Computed values

[DFT (PBE)] Sn2Si3Ge5 [R3m], -0.75% uniaxial strain along [0001]: calculated band gap = 0.00 eV
[LAK] rhombohedral ordered ZnS0.5Te0.5 [R3m]: calculated smallest direct gap = 1.042 eV
[DFT (r2SCAN)] cubic Li2AuSb [F-43m], +1.6% uniaxial strain along [111]: density of states within about 0.2 eV of the Fermi level = 0.054 states/eV per atom, energy relative to the unstrained cell = 1.521 meV/atom, uniaxial stress, positive in tension = 1.816 GPa
[PET-OMat-S (machine-learned potential)] InScAlN3 [P3m1]: elastic constant C44 = 59.14 GPa, Poisson's ratio (Hill average) = 0.315, longitudinal speed of sound in a polycrystal = 6.951 km/s, transverse speed of sound in a polycrystal = 3.616 km/s, elastic Debye temperature = 503.0 K
[HSE06@PBE] orthorhombic GeHfO4 [Cmmm], -1.6% uniaxial strain along [001]: calculated band gap = 3.25 eV
[DFT (PBEsol)] monoclinic ordered FeS0.5Se0.5 [P2_1/m], -3% uniaxial strain along [100], other dimensions held: net magnetic moment = 0.01 μB/atom
[PBE+D3(BJ)] trigonal ordered SnS1.5Se0.5 [P3m1] (remark: doubtful): static dielectric constant = 16.5
[DFT-LDA] monoclinic Ga3AlP3As [Cm], +1.5% biaxial strain in the (001) plane: hole mass (harmonic mean over directions) = 0.199 m_e, energy relative to the unstrained cell = 4.563 meV/atom, mean in-plane stress, positive in tension = 2.334 GPa
[PET-OMAD-S (machine-learned potential)] tetragonal ScIn2AlN4 [P4mm], +2.4% uniaxial strain along [110]: volume = 11.5 Å³/atom
[PBE+D3(BJ)] trigonal TiSn2S3Se3 [P3m1], -2.25% biaxial strain in the (0001) plane: lattice constant a = 3.578 Å, lattice constant c = 17.86 Å, density = 5.187 g/cm³, mean distance to the nearest neighbour = 2.558 Å, shortest distance from Sn to its first shell of neighbours = 2.562 Å, longest distance from Sn to its first shell of neighbours = 2.660 Å
[optB88-vdW] WN [Fm-3m]: volume = 10.4 Å³/atom; vs measured: WN (P-6m2): volume 10.23 Å³/atom (diffraction)
[DFT (PBEsol)] GeSi2O6 [C222], +1% uniaxial strain along [001]: longest distance from O to its first shell of neighbours = 1.734 Å, mean transverse strain = -0.431 %
[DFT (PBE)] rhombohedral In4PbSi [R3m]: density of states within about 0.2 eV of the Fermi level = 0.413 states/eV per atom
[MACE-MPA-0+D3(BJ) (machine-learned potential)] trigonal Ga2AlP2As [P3m1], on the lattice of In2AlP2As: shear modulus (Hill average) = 33.04 GPa, Young's modulus (Hill average) = 75.97 GPa, elastic constant C11 = 87.64 GPa, elastic constant C12 = 15.58 GPa, elastic constant C13 = 6.86 GPa, elastic constant C33 = 91.44 GPa
[PET-MAD-S 1.6 (machine-learned potential)] Ta4CN [P312]: shear modulus (Hill average) = 125.6 GPa, Young's modulus (Hill average) = 323.4 GPa, elastic constant C11 = 395.5 GPa, elastic constant C12 = 159.0 GPa, elastic constant C13 = 196.4 GPa, elastic constant C33 = 392.9 GPa
[DFT-LDA] TaInPCl, sheet, +1.5% biaxial strain in its plane (remark: doubtful): electron affinity = 4.29 eV